DFT results

tetragonal AgHg₂InS₄ (I4̄2m, no. 121), uniaxially strained by +2% along [001] / DFT-HSE06 / computed minimum direct energy gap 0.928 eV / E_strain 0.884 meV/atom / applied uniaxial stress (σ > 0 for tension) 0.575 GPa
monoclinic Sn₂ZnO₃ (P2₁/m, no. 11) / DFT-r2SCAN / computed minimum direct energy gap 2.504 eV
cubic perovskite BaSiO₃ / r2SCANh / computed minimum direct energy gap 3.276 eV
monoclinic Na₂YAsO₄ (P2/m, no. 10) / r2SCANh / computed minimum direct energy gap 2.871 eV
rhombohedral Ag₃CuS₂ (R3̄m, no. 166) / DFT-HSE06 / computed minimum direct energy gap 2.571 eV; vs experiment: Ag3CuS2 (I41/amd): optical gap = 1.05 eV (at room temperature, by diffuse reflectance, on a powder)
monoclinic CsI₂ (C2/m, no. 12) / DD-r2SCANH / computed minimum direct energy gap 3.239 eV
monoclinic Li₃AsSe₃S (Cm, no. 8), fixed Li₃SbSe₃S cell / DFT-HSE06 / computed minimum direct energy gap 2.469 eV
dreyerite (BiVO₄) / WC / computed minimum direct energy gap 2.474 eV